Computed values

Formula, Space group, System, Functional, Remark, Result, measured
divanadium nitride, "I4₁/amd, no. 141", -, DFT (PBEsol), -, density of states within about 0.2 eV of the Fermi level 0.877 states/eV per atom, -
TiRuTe, "F4̄3m, no. 216", +3% biaxial strain in the (111) plane, DFT (PBE), -, "hole mass (harmonic mean over directions) 0.577 m_e; energy relative to the unstrained cell 21.58 meV/atom; mean in-plane stress, positive in tension 5.778 GPa", -
AsPSe3, C2/m, -, r2SCAN+rVV10, -, calculated smallest direct gap 0.789 eV, -
Au₃Ag₂, "P3̄m1, no. 164", -, DFT (PBEsol), -, volume 19.1 Å³ per atom, -
Cr2OSe, P-4m2, no spin, DFT (LDA), -, volume 13.5 Å³ per atom, -
alpha-PbF2, Pnma, -, HSE06@PBE, -, calculated band gap 5.66 eV, PbF2 (phase not stated): band gap 5.8 eV (300 K)
TiRh, "P6̄m2, no. 187", -, SCAN, -, density of states within about 0.2 eV of the Fermi level 1.365 states/eV per atom; mean Fermi velocity 2.747 10⁵ m/s, -
Mn₂Ta₂O₇, "Fd3̄m, no. 227", spins ferromagnetic, DFT (PBEsol), -, volume 12.1 Å³ per atom, -
CdZn₃SeTe₃, "P4/mmm, no. 123", -, PW91, -, formation energy -0.21 eV per atom, -
ordered MoS₀.₅Se₁.₅, "P3m1, no. 156", -, DFT (LDA), -, hole mass (harmonic mean over directions) 0.935 m_e, -
ordered Ge₀.₅Si₀.₅O₂, "P2₁, no. 4", +1% biaxial strain in the (001) plane, DFT (LDA), -, lattice constant a 4.942 Å; lattice constant b 4.969 Å; lattice constant c 6.879 Å; density 3.238 g/cm³; mean distance to the nearest neighbour 1.658 Å; shortest distance from O to its first shell of neighbours 1.612 Å, -
Ga₃NPAs, "P3m1, no. 156", -, DFT (PBEsol), doubtful: it includes the strain energy of another functional's geometry, formation energy -0.15 eV per atom, -
HfZrSi2O8, I-4m2, -4.5% biaxial strain in the (001) plane, DFT (PBEsol), -, volume 10.2 Å³ per atom, -
cubic Cs3AlF6, Fm-3m, +2% uniaxial strain along [111], MACE-MPA-0 (machine-learned potential), -, "energy relative to the unstrained cell 0.625 meV/atom; uniaxial stress, positive in tension 0.449 GPa", -
ordered Al₀.₇₅Ga₀.₂₅As, "P4̄3m, no. 215", "-2.25% biaxial strain in the (111) plane, other dimensions held", DFT (PBEsol), without LO-TO splitting, highest zone-center phonon frequency 392 cm⁻¹, -
Ga₃As₂Sb, "Imm2, no. 44", -0.75% biaxial strain in the (001) plane, HSE06@PBE, -, calculated band gap 0.83 eV, -
CaIn₂, "P6₃/mmc, no. 194", +1% biaxial strain in the (10-10) plane, DFT (PBEsol), -, lattice constant c 7.714 Å; density 5.621 g/cm³; mean distance to the nearest neighbour 3.007 Å; shortest distance from Ca to its first shell of neighbours 3.214 Å; longest distance from Ca to its first shell of neighbours 3.857 Å; strain normal to the (10-10) plane -0.596 %, "unstrained CaIn2 (CaIn2 type, P63/mmc): a = 4.9, c = 7.75 Å"
antiperovskite Sc₃InB, "Pm3̄m, no. 221", at 3 GPa, DFT (LDA), -, density of states within about 0.2 eV of the Fermi level 1.134 states/eV per atom, -
B20 NiSi, P213, +2% uniaxial strain along [001], DFT (r2SCAN), -, density of states within about 0.2 eV of the Fermi level 0.308 states/eV per atom, -
BiSbSe₂I₂, "Pmn2₁, no. 31", -0.75% biaxial strain in the (010) plane, PBE+D3(BJ), -, "energy relative to the unstrained cell 0.585 meV/atom; mean in-plane stress, positive in tension -0.392 GPa", -
ordered Ta₀.₃₇₅Nb₀.₆₂₅, "Pmmm, no. 47", -, MS2, -, formation energy 0.00 eV per atom, -
HfZrGe₂O₈, "I4̄, no. 82", -0.8% biaxial strain in the (001) plane, HSE06@PBE, -, calculated smallest direct gap 6.028 eV, -
GeBiSb₃Te₇, "P3m1, no. 156", -3.6% biaxial strain in the (0001) plane, rev-vdW-DF2, -, lattice constant a 4.170 Å; lattice constant c 24.69 Å; density 6.879 g/cm³; mean distance to the nearest neighbour 3.006 Å; shortest distance from Ge to its first shell of neighbours 2.961 Å; longest distance from Ge to its first shell of neighbours 2.964 Å, -
Ga2SbAs3, Imm2, -, PET-MAD-S 1.6 (machine-learned potential), -, shear modulus (Hill average) 26.80 GPa; Young's modulus (Hill average) 66.48 GPa; Poisson's ratio (Hill average) 0.240; longitudinal speed of sound in a polycrystal 3.781 km/s; transverse speed of sound in a polycrystal 2.211 km/s; elastic Debye temperature 251.2 K, -
Cd₂Zn₂S₃Se, "P3m1, no. 156", -, Stillinger-Weber (force field), -, volume 23.0 Å³ per atom, -
aluminum, "Cmcm, no. 63", -, DFT (PBE), -, density 2.536 g/cm³; mean distance to the nearest neighbour 2.793 Å; lattice constant a 2.804 Å; lattice constant b 8.918 Å; lattice constant c 2.826 Å; shortest distance from Al to another atom 2.793 Å, Al (Fm-3m): density 2.6989 g/cm³ (99.996% pure)
Li₂Zn₂InSb, "R3m, no. 160", -, vdW-DF, -, volume 22.4 Å³ per atom, -
lithium tantalate, "R3̄c, no. 167", at 8 GPa, PET-MAD-S 1.6 (machine-learned potential), -, volume 10.1 Å³ per atom, LiTaO3 (R3c) at ambient pressure: volume 10.56 Å³/atom (diffraction)
InGaSSe, P3m1, +4.5% biaxial strain in the (0001) plane, PET-OMat-S+D3(BJ) (machine-learned potential), -, volume 26.9 Å³ per atom, -
V₁₀BGe₆, "P3̄1m, no. 162", -, DFT (PBE), -, net magnetic moment 0.00 μB per atom, -
rhenium trioxide, "P6₃22, no. 182", -, DFT (PBEsol), -, density of states within about 0.4 eV of the Fermi level 0.261 states/eV per atom; energy relative to the Pm-3m structure 86.86 meV/atom, -
TiPd₄AlI₂, "Imm2, no. 44", -, PBE+D3(BJ), -, formation energy -0.53 eV per atom, -